crystal & space group & system & functional & remark & result & experimental value \\
\hline
Pb$_3$Bi$_2$S$_6$ (lead bismuth sulfide) & R-3m, #166 & on the lattice of Pb3Bi2Se6 & DFT-HSE06 & - & calculated lowest direct band-gap energy E$_{dir}$ 1.196 eV & - \\
ZnS (zinc sulfide) & P3m1, #156 & +0.8% biaxial strain in the (0001) plane & evGW@r2SCAN & - & calculated lowest direct band-gap energy E$_{dir}$ 3.896 eV & unstrained ZnS (sphalerite, F-43m): band gap = 3.7 eV (0 K) \\
SnWO5 & Amm2 & on the lattice of IrWO5 & DFT-HSE06 & doubtful & calculated lowest direct band-gap energy E$_{dir}$ 1.418 eV & - \\
WAlO$_4$ (tungsten aluminum oxide) & C2/m, #12 & +2% biaxial strain in the (001) plane & DFT-HSE06 & - & calculated lowest direct band-gap energy E$_{dir}$ 2.362 eV; E$_{strained}$ − E$_{unstrained}$ 10.84 meV per atom; average of the two in-plane principal stresses (tension taken as positive) 8.723 GPa & - \\
ScInO$_2$ (scandium indium oxide) & P6$_3$/mmc, #194 & - & HSE03 & - & calculated lowest direct band-gap energy E$_{dir}$ 0.901 eV & - \\
Mg$_4$SSe$_2$Te & P-4m2, #115 & -0.8% uniaxial strain along [110] & DFT (LDA) & - & calculated lowest direct band-gap energy E$_{dir}$ 1.910 eV & - \\
KLa$_2$NbO$_6$ (potassium lanthanum niobium oxide) & C2/m, #12 & +1% biaxial strain in the (001) plane & DFT-HSE06 & - & calculated lowest direct band-gap energy E$_{dir}$ 5.327 eV; E$_{strained}$ − E$_{unstrained}$ 1.890 meV per atom; average of the two in-plane principal stresses (tension taken as positive) 1.890 GPa & - \\
CaO$_2$ (calcium oxide) & Pna2$_1$, #33 & - & BLYP & - & calculated lowest direct band-gap energy E$_{dir}$ 3.158 eV & - \\
GeS$_2$ & P4$_2$/nmc, #137 & - & r2SCAN-L & - & calculated lowest direct band-gap energy E$_{dir}$ 1.627 eV & - \\
YZnPO & R-3m, #166 & +2.25% shear strain between [1-100] and [11-20] & DFT-HSE06 & - & calculated lowest direct band-gap energy E$_{dir}$ 2.008 eV; E$_{strained}$ − E$_{unstrained}$ 1.619 meV per atom; stress in shear 1.399 GPa & - \\
Rb$_2$HfBrI$_5$ & I4mm, #107 & on the lattice of Cs2HfBrI5 & DFT-HSE06 & - & calculated lowest direct band-gap energy E$_{dir}$ 3.110 eV & - \\
AlP (aluminum phosphide) & P4$_2$/mnm, #136 & - & RS-DDH & - & calculated lowest direct band-gap energy E$_{dir}$ 2.595 eV & AlP (F-43m): smallest direct gap = 3.6 eV (298 K) \\
LiCdPTe$_4$ & I-4, #82 & -0.8% uniaxial strain along [110] & DFT-HSE06 & - & calculated lowest direct band-gap energy E$_{dir}$ 1.898 eV; E$_{strained}$ − E$_{unstrained}$ 0.105 meV per atom; stress along the uniaxial loading direction (positive for tension) -0.128 GPa & - \\
alpha-Bi$_2$SeO$_5$ & - & +4.5% biaxial strain in the (001) plane, other dimensions held & AK13 & - & calculated lowest direct band-gap energy E$_{dir}$ 4.034 eV & - \\
SnSi$_3$ (tin silicide) & Cmcm, #63 & on the lattice of GeSi3 & mTASK & - & calculated lowest direct band-gap energy E$_{dir}$ 0.804 eV & - \\
BaAgAuSe$_2$ (barium silver gold selenide) & Cmme, #67 & - & DFT-HSE06 & - & calculated lowest direct band-gap energy E$_{dir}$ 1.572 eV & - \\
Zr$_2$TiS$_3$H$_3$Br$_3$ & Cm, #8 & - & HSE06+D3(BJ) & - & calculated lowest direct band-gap energy E$_{dir}$ 2.507 eV & - \\
InBiO$_3$ (indium bismuth oxide) & R-3, #148 & at 2 GPa & DFT-HSE06 & - & calculated lowest direct band-gap energy E$_{dir}$ 2.907 eV & - \\
AgBO2 & I-42d & - & HSE12s & - & calculated lowest direct band-gap energy E$_{dir}$ 3.708 eV & - \\
WO3 & Pm-3m & +1.2% biaxial strain in the (111) plane & DFT-HSE06 & - & calculated lowest direct band-gap energy E$_{dir}$ 2.733 eV; E$_{strained}$ − E$_{unstrained}$ 4.081 meV per atom; average of the two in-plane principal stresses (tension taken as positive) 4.015 GPa & unstrained WO3 (P21/c): smallest direct gap = 3.5 eV (direct optical gap, photoelectrochemical) \\
MgZn$_4$S$_3$Se$_2$ & R3m, #160 & - & DFT-HSE06 & - & calculated lowest direct band-gap energy E$_{dir}$ 2.726 eV & - \\
CdZnSSe & P3m1, #156 & -1.6% biaxial strain in the (0001) plane & DFT-HSE06 & - & calculated lowest direct band-gap energy E$_{dir}$ 2.164 eV; E$_{strained}$ − E$_{unstrained}$ 4.345 meV per atom; average of the two in-plane principal stresses (tension taken as positive) -1.817 GPa & Cd0.5Zn0.5S0.5Se0.5 (wurtzite, P63mc): band gap = 2.45 eV (film, 300 K, optical transmission) \\
TiPtS$_2$Se$_2$ & P3m1, #156 & -3% uniaxial strain along [1-100] & HSE06+D3(BJ) & doubtful & calculated lowest direct band-gap energy E$_{dir}$ 0.483 eV & - \\
γ-P3N5 & Imm2 & at 8 GPa & PBE0-1/3 & - & calculated lowest direct band-gap energy E$_{dir}$ 6.308 eV & - \\